{"compound": "La2AgAuO4", "space_group": "P-1", "system": "-1% uniaxial strain along [010]", "method": "SCAN", "computed band gap [eV]": 2.04}
{"compound": "Hf2ZrGeO8", "space_group": "C2/m, No. 12", "method": "GW (G0W0@HSE06)", "computed band gap [eV]": 4.66}
{"compound": "HfSn2S4Se2", "space_group": "P-3m1", "method": "HSE06+D3(BJ)", "computed band gap [eV]": 1.55}
{"compound": "C21H12OS2", "space_group": "P2/c, No. 13", "method": "DSH", "computed band gap [eV]": 2.35}
{"compound": "Sr4N2HCl", "space_group": "R-3m, No. 166", "method": "evGW0@r2SCAN", "computed band gap [eV]": 3.00}
{"compound": "Hf2GeSiO8", "space_group": "P-4m2", "system": "+1.5% biaxial strain in the (001) plane, other dimensions held", "method": "GW (G0W0@PBEsol)", "computed band gap [eV]": 4.70}
{"compound": "Ca2InGaN2", "space_group": "P4mm, No. 99", "method": "HSE06", "computed band gap [eV]": 0.00}
{"compound": "Ba4GeTeIBr", "space_group": "Imma, No. 74", "system": "Imma order with 50% unlike pairs", "method": "GW (G0W0@HSE06)", "remark": "doubtful: the k-mesh, or the interpolation on it, may be too coarse", "computed band gap [eV]": 0.19}
{"compound": "Mg4HgSe5", "space_group": "R-3m, No. 166", "method": "B3PW91", "computed band gap [eV]": 1.37}
{"compound": "Ba3Cu", "space_group": "Cmmm, No. 65", "system": "on the lattice of Ba3Ni", "method": "HSE06", "computed band gap [eV]": 0.00}
{"compound": "CrCu3Te4", "space_group": "P-43m, No. 215", "method": "r²SCAN", "computed band gap [eV]": 0.00}
{"compound": "K2TiBr4I2", "space_group": "C2/m, No. 12", "method": "r²SCAN", "computed band gap [eV]": 1.56}
{"compound": "HfVPt2Se8", "space_group": "P2/m, No. 10", "system": "no spin", "method": "HSE06+D3(BJ)", "computed band gap [eV]": 0.00}
{"compound": "Ti2Si2O7", "space_group": "C2/m, No. 12", "system": "+2.25% uniaxial strain along [010], other dimensions held", "method": "vdW-DF", "computed band gap [eV]": 0.00}
{"compound": "CuAl2PSe2", "space_group": "I-4m2, No. 119", "system": "on the lattice of CuAl2PTe2", "method": "GGA-PBEsol", "computed band gap [eV]": 0.31}
{"compound": "C14H4Te12", "space_group": "P-1, No. 2", "system": "on the lattice of C14H4Se12", "method": "HSE06+D3(BJ)", "computed band gap [eV]": 0.00}
{"compound": "InAl4PSb4", "space_group": "I-4, No. 82", "system": "at 1 GPa", "method": "GGA-PBEsol", "computed band gap [eV]": 1.13}
{"compound": "Ti3SbO2", "space_group": "P-3m1, No. 164", "system": "at 12 GPa", "method": "HSE06", "computed band gap [eV]": 0.00}
{"compound": "K2In3", "space_group": "I4/mmm, No. 139", "method": "HSE06", "computed band gap [eV]": 0.48}
{"compound": "stannite Cu2ZnSiTe4", "system": "+3% biaxial strain in the (110) plane, other dimensions held", "method": "HSE06", "computed band gap [eV]": 0.86, "observed": "unstrained Cu2ZnSiTe4 (tetragonal, I-42m): band gap 1.47 eV"}
{"compound": "AlHf2NbO8", "space_group": "I-4m2, No. 119", "system": "-0.8% biaxial strain in the (001) plane", "method": "HSE06", "computed band gap [eV]": 4.12}
{"compound": "BaMgYTaO6", "space_group": "F-43m, No. 216", "method": "B1WC", "computed band gap [eV]": 4.43}
{"compound": "MgAgAs-type ErNiSb", "method": "HSEsol", "remark": "doubtful", "computed band gap [eV]": 0.26}
{"compound": "Hf3PN", "space_group": "Cmcm", "method": "HSE06", "computed band gap [eV]": 0.00}
{"compound": "USbAs", "space_group": "P4/nmm, No. 129", "method": "r²SCAN", "computed band gap [eV]": 0.00}
{"compound": "Ni3Au", "space_group": "P63/mmc", "system": "on the lattice of Ni3In", "method": "LDA (VWN)", "computed band gap [eV]": 0.00}
{"compound": "CsKZnPb", "space_group": "Ama2, No. 40", "method": "B1WC", "computed band gap [eV]": 0.95}
{"compound": "calcium monosulfide", "space_group": "P6_3/mmc, No. 194", "method": "HSE12s", "computed band gap [eV]": 3.94, "observed": "CaS (Fm-3m): band gap 4.5 eV"}
{"compound": "PtPd4Ag3Au", "space_group": "Imm2, No. 44", "system": "+3.38% shear strain between [001] and [100]", "method": "GGA-PBEsol", "computed band gap [eV]": 0.00}
{"compound": "nitrogen(IV) oxide", "space_group": "P-1, No. 2", "system": "at 1.5 GPa", "method": "RS-DDH", "computed band gap [eV]": 6.16}
{"compound": "C8H12N4", "space_group": "P-1, No. 2", "system": "+2.4% uniaxial strain along [001], other dimensions held", "method": "SCAN0", "computed band gap [eV]": 5.88}
{"compound": "δ′-dititanium nitride", "system": "-1.2% uniaxial strain along [001]", "method": "LDA", "computed band gap [eV]": 0.00}